## K2NiF4-type barium orthostannate, +4.5% uniaxial deformation along [100], cell otherwise fixed
PBEsol+D3(BJ) results
calculated band gap Eg: 2.4 eV

## Cd₃PbSeS₃ (Cm)
DFT-r2SCAN results
formation energy from the elements: -0.7 eV/atom

## Pt₂ZrSe₄Te₂ (P3̄m1)
rVV10 results
atomic volume: 25 Å3/atom

## InAl2PN2 (P3m1)
PET-MAD-S 1.6 (machine-learned potential) results
Voigt–Reuss–Hill shear modulus: 53.75 GPa
Young's modulus (Voigt–Reuss–Hill average): 141.3 GPa
c11: 203.7 GPa
c12: 77.44 GPa
c13: 77.88 GPa
c33: 280.1 GPa

## KRbO (P4₂/mmc)
DFT-PBEsol results
c13: 10.83 GPa
c33: 66.35 GPa
c44: 3.80 GPa
Voigt-Reuss-Hill Poisson ratio ν_VRH: 0.344

## YTeBr (Pmmn), +1% isotropic strain within the (001) plane
GW (G₀W₀@HSE06) results
calculated band gap Eg: 2.7 eV

## AgTi (P3̄m1), m/n superlattice, m = 4, n = 4
DFT (LDA) results
atomic volume: 16 Å3/atom
observed: AgTi (P4/mmm): volume 17.17 Å³/atom (diffraction)

## Ag₂TiSb (P4/mmm)
DFT (LDA) results
atomic volume: 18 Å3/atom

## PtMoW₂ (P4/mmm)
SOGGA results
remark: without LO-TO splitting
highest Γ-point phonon frequency: 228 cm-1

## AlCuHf (P4/nmm)
DFT-HSE06 results
remark: without LO-TO splitting
highest Γ-point phonon frequency: 341 cm-1

## InAl3B2As6 (P3m1)
r²SCAN+D4 results
atomic volume: 20 Å3/atom

## ordered Mg₀.₅Zn₀.₅Y₂ScN (I4/mmm)
HSE12s results
atomic volume: 21 Å3/atom